AlBiSe in No. 11, free-standing 2D crystal, 2L by optB88-vdW => theoretical smallest direct gap 1.119 eV
Ti₈N₃O in No. 12, P_N (site 1 of 2), substituted fraction x = 1/9 by GGA-PBEsol => substitution energy 3.0 eV
V₂O₅ (vanadium pentoxide) in No. 14, free-standing 2D crystal, 2L by LDA+U => electron affinity 6.3 eV; vs experiment: V2O5 (Pmmn): electron affinity 6.46 eV
Si2CGe in Fmm2, (110) surface, 9.7 Å film by r²SCAN => ionization energy 4.9 eV
NiTeS in No. 156 by r²SCAN => density of states within about 0.2 eV of the Fermi level 0.412 states/eV per atom, mean Fermi velocity 5.135 10⁵ m/s
BaBr₂ (barium bromide) in No. 157, neutral Va_Br (11-fold site), supercell of 27 atoms, under bromine-rich conditions by HSE (remark: doubtful: it includes the strain energy of another functional's geometry) => defect formation energy 4.1 eV
Sr₂YSbO₆(112̄0) surface in No. 148, 5.9 Å thick layer by r²SCAN => ionization energy 5.7 eV
rock-salt AgCl in Fm-3m, (001) surface, 13.6 Å film by PBE0@PBE => ionization energy 7.0 eV; vs experiment: AgCl (Fm-3m): ionisation energy 6 eV (photoemission threshold)
CoPt₄Ni(1 1 0) surface in No. 123, 5.7 Å thick layer by HSE (remark: doubtful: the cells may be in different spin or electronic states, so their differences needn't come from the stated change) => net moment 0.9 μB/atom
Ga3SeS2 in Cm by rVV10 => volume 24 Å³/atom
FrK₂NbO₄(1 0 0) surface in No. 121, 6.5 Å thick layer by HISS => electron affinity 1.5 eV
Al₈PAs₆Sb in No. 25, Si_P, substituted fraction x = 1/4 by r²SCAN (remark: doubtful) => substitution energy 2.5 eV
orthorhombic chromium monoboride by r²SCAN => volume 8 Å³/atom; vs experiment: volume 8.55 Å³/atom (diffraction)
V4Au2CN in P-3m1, Si substituting for C, 1 in 4 by r²SCAN => substitution energy 4.1 eV
BaScTe₃ in No. 12 by HSE (remark: doubtful: it includes the strain energy of another functional's geometry) => energy of formation -1.4 eV/atom
Mo₂SeTe₃ in No. 8 by rVV10 => energy of formation -0.3 eV/atom
TaVP₂O₁₀ in No. 99 by GGA-PBEsol (remark: doubtful: the cell and its end members may not have kept one structure) => energy of mixing from TaPO5 and VPO5 in the P4/nmm structure 18.11 meV/atom
WTi₂VO₈ in No. 65 by MACE-MPA-0 (machine-learned potential) (remark: not the ground state) => volume 11 Å³/atom
Al₂SiO₅ in No. 63 by r²SCAN+D4 => mean electron mass 0.41 m_e
La₂CrIr₃P₄ in No. 115, neutral Va_La, supercell size: 30 atoms by HSE (remark: not the ground state) => density of states within about 0.4 eV of the Fermi level 0.306 states/eV per atom, spin polarisation near the Fermi level -0.88 %, largest spin moment on one atom 3.304 μB
Th2Al2C3 in Pnnm by optPBE-vdW (remark: doubtful: it includes the strain energy of another functional's geometry) => energy of formation -0.5 eV/atom
Ca9Sn3O2 in P-3m1, Mg substituting for Ca (14-fold site), 1 in 18 by CAM-B3LYP+SOC => theoretical widest gap near the Fermi level 2.632 eV, theoretical gap between filled and empty levels 2.632 eV
GaAlAs₂ in No. 44 by PET-OMAD-S (machine-learned potential) => volume 19 Å³/atom
La7Rh3 in P63mc, Sr substituting for La (site 2 of 3), 1 in 28 by r²SCAN+rVV10 => theoretical gap between filled and empty levels 0.000 eV
NbVO₅ in No. 11 by r²SCAN+D3(BJ) => theoretical band gap 2.1 eV
Co₂Ga₃ in No. 164, neutral Gaᵢ, supercell size: 30 atoms by r²SCAN+SOC => density of states within about 0.4 eV of the Fermi level 0.582 states/eV per atom
Ge₂Bi₃SbTe₈ in No. 8 by rev-vdW-DF2 => volume 33 Å³/atom
PtAg in R-3m by r²SCAN+SOC => theoretical band gap 0.0 eV
In₂SeS in No. 31, free-standing 2D crystal, layer number N = 1 by rVV10 => theoretical band gap 1.4 eV
MgAuSb in I-4m2, Te substituting for Sb, under -2% of biaxial strain in the (001) plane, 1 in 8 by TASK => density of states within about 0.4 eV of the Fermi level 0.150 states/eV per atom
Ge₂AlTaO₆ in No. 146, free-standing 2D crystal, 2L by mTASK (remark: doubtful) => electron affinity 2.5 eV
NbCo₂Te₃ in No. 11, free-standing 2D crystal, 2L by r²SCAN+rVV10 (remark: doubtful: differences from other cells or methods may come from unequal k-meshes, smearings or other settings) => spin polarisation near the Fermi level -39.55 %